Calculated properties

| Formula | Symmetry | Functional | Remark | Result | expt. |
|---|---|---|---|---|---|
| manganese(II) aluminate spinel | - | r2SCAN+D3 | D3 may have made this false | C33 281 GPa; C44 105 GPa; C66 105 GPa | C44 = 124.9 GPa (single crystal, Brillouin scattering) |
| SrCd₂Sb₂ | P-3m1, no. 164 | r2SCAN+rVV10 | - | atomic volume 30.2 Å³/atom | volume = 30.04 Å³/atom (diffraction) |
| BaGa2Si2O8 | C2/c | HSE06+D3 | - | E_f -2.71 eV per atom | - |
| hexagonal close-packed thulium | - | RPBE | - | shear modulus of a randomly oriented polycrystal 28.8 GPa; isotropic Young's modulus 70.4 GPa; ν (polycrystalline) 0.222; C11 81.9 GPa; C12 26.2 GPa; C13 19.7 GPa | shear modulus = 30.4 GPa, Young's modulus = 73.9 GPa (hcp), Poisson's ratio = 0.213 (hcp, 300 K), C11 = 92.5 GPa (ultrasonic velocities at room temperature), C12 = 33.5 GPa (ultrasonic velocities at room temperature) |
| Ba₂YGaTe₅ | Cmc2₁, no. 36 | LDA | - | atomic volume 33.0 Å³/atom | volume = 34.73 Å³/atom (153 K, diffraction) |
| BeAlSiO₄(OH) | P2₁/c, no. 14 | MS2 | - | atomic volume 8.7 Å³/atom | volume = 8.67 Å³/atom (diffraction) |
| yellow-phase caesium lead triiodide | - | BEEF-vdW | - | E_f -1.10 eV per atom | formation enthalpy = -538.9 kJ/mol (solution calorimetry in DMSO) |
| scandium orthoaluminate perovskite | - | revPBE | - | atomic volume 9.7 Å³/atom | volume = 9.30 Å³/atom (293 K, diffraction) |